r2SCAN gives chalcopyrite CuGaTe2 [I-42d] (temperature: 300, doping: 20) a complexity factor N_v*K* at an electron doping level of 10²⁰ cm⁻³ and T = 300 K of 4.3, a ratio of the maximum n-type power factor along the best axis to the worst-axis power factor at the same carrier concentration and 300 K of 1.3, a complexity factor N_v*K* at a hole doping level of 10²⁰ cm⁻³ and T = 300 K of 1.7 and a peak σS² along the most favourable axis relative to σS² along the least favourable axis at equal p-type doping (300 K) of 1.0.
r²SCAN+rVV10 predicts that HfOS [P63mc] has a total magnetic moment per atom of 0.00 μB/atom.
As measured, Te2Br (phase not stated) has a formation enthalpy of -48.2 kJ/mol (298 K, e.m.f. of galvanic cells). r²SCAN+rVV10 gives ditellurium bromide [C2/m] a ΔH_f of -0.16 eV/atom.
r²SCAN+rVV10 gives HgPdCl6 [R-3] a volume of 22.7 Å3/atom.
Measurements on B1 Be2 F1 O3 (R-3c) find a volume of 10.16 Å³/atom (153 K, diffraction). r2SCAN predicts that B1 Be2 F1 O3 [R-3c] has a volume of 10.1 Å3/atom.
When Cu2 Pb1 S4 Si1 (α, trigonal) is measured, the band gap is 1.69 eV. HSE06 predicts that Cu2 Pb1 S4 Si1 [Ama2] has a calculated band gap of 2.19 eV.
HSE06 gives Cr3 Li4 Mo1 O8 [R-3m] a ΔH_f of -2.20 eV/atom.
r²SCAN+U gives PbCo2(HPO3)3 [R3m] a maximum magnetic moment on an individual atom of 2.64 μ_B, a magnetization of 0.00 T and an E(lowest non-FM order) − E(FM) of -3 meV per magnetic atom.